DFT-LDA predicts that germanium at the boron position in orthorhombic GaAl2BP4 (space group Pmm2) (1 in every 4 substituted) has a calculated widest band gap in the vicinity of the Fermi level of 0.694 eV and a calculated HOMO-LUMO gap of 0.000 eV.
DFT (PBEsol) gives wurtzite AlP (space group P63mc) a calculated widest band gap in the vicinity of the Fermi level of 1.825 eV and a calculated HOMO-LUMO gap of 1.825 eV. As measured, AlP (phase not stated) has a band gap of 2.5 eV (rounded value).
DFT-LDA predicts that barium at the strontium position in cubic SrF2 (1 in every 8 substituted) has a calculated widest band gap in the vicinity of the Fermi level of 6.550 eV and a calculated HOMO-LUMO gap of 6.550 eV.
PW91 predicts that tungsten at the tantalum position in orthorhombic Ta2O5 (space group Cmmm) (25% W doping) has a calculated widest band gap in the vicinity of the Fermi level of 1.090 eV and a calculated HOMO-LUMO gap of 0.000 eV. In the lab, undoped Ta2O5 (phase not stated) shows a band gap of 4.0 eV (approximate).
HSE06@PBE gives fergusonite LaNbO4 (space group C2/c) a calculated widest band gap in the vicinity of the Fermi level of 5.580 eV and a calculated HOMO-LUMO gap of 5.580 eV. Experiment gives LaNbO4 (C2/c) an optical gap of 4.35 eV (from a fit that allows for excitons, at an unstated temperature, by diffuse reflectance, on a powder).
DFT (PBEsol) gives a neutral P interstitial in Ga2AlP2Sb (space group Imm2) (under -2.25% of biaxial strain in the (001) plane ({001} on the underlying tetragonal axes), 30-atom cell) a calculated widest band gap in the vicinity of the Fermi level of 0.458 eV and a calculated HOMO-LUMO gap of 0.000 eV.
LAK gives cubic Ge3N4 (space group I-43d) a calculated widest band gap in the vicinity of the Fermi level of 2.277 eV and a calculated HOMO-LUMO gap of 2.277 eV.
HSE06 hybrid DFT gives hexagonal Ga2ScN3 (space group P6_3mc) a calculated widest band gap in the vicinity of the Fermi level of 3.252 eV and a calculated HOMO-LUMO gap of 3.252 eV.
PBE+D4 predicts that selenium at the nitrogen position in willemite-II Si3N4 (1 in every 16 substituted) has a calculated widest band gap in the vicinity of the Fermi level of 2.154 eV and a calculated HOMO-LUMO gap of 0.000 eV. Experiment gives undoped Si3N4 (amorphous) a band gap of 5.0 eV (approximate value).
HSEsol gives a neutral vacant potassium site (site 1 of 2) in rhombohedral K2O6BrCl (space group R3m) (supercell of 70 atoms) a calculated widest band gap in the vicinity of the Fermi level of 5.730 eV and a largest on-site spin moment of 0.028 μB.
HSEsol predicts that tetragonal Zr3N4 (space group I4_1/amd) has a calculated widest band gap in the vicinity of the Fermi level of 1.544 eV and a calculated HOMO-LUMO gap of 1.544 eV. When Zr3N4 (phase not stated) is measured, the band gap is 2.2 eV (approximate value).
DFT (PBE) gives arsenic at the germanium position in triclinic GeSi5 (space group P-1) (1 in every 4 substituted) a calculated widest band gap in the vicinity of the Fermi level of 0.353 eV and a calculated HOMO-LUMO gap of 0.000 eV.
PBE0@PBE predicts that P substituting for N (next to 1 Al and 3 Ga) in GaAlN2 (space group R3m) (1 in 14) has a calculated widest band gap in the vicinity of the Fermi level of 3.894 eV and a calculated HOMO-LUMO gap of 3.894 eV.
DFT (PBE) predicts that a neutral vacant yttrium site (site 1 of 2) in rhombohedral Y2ScInN4 (space group R3m) (supercell of 32 atoms) (remark: doubtful: the moment doesn't fit the electron count, so bands are partly filled on this k-mesh) has a calculated widest band gap in the vicinity of the Fermi level of 1.223 eV and a calculated HOMO-LUMO gap of 0.000 eV.
vdW-DF predicts that monoclinic Cd4ZnS3Se2 (space group Cm) has a calculated widest band gap in the vicinity of the Fermi level of 0.785 eV and a calculated HOMO-LUMO gap of 0.785 eV.
HSEsol gives a sheet of CdCl2 (under +0.8% of biaxial strain in its plane) a calculated widest band gap in the vicinity of the Fermi level of 5.377 eV and a calculated HOMO-LUMO gap of 5.377 eV.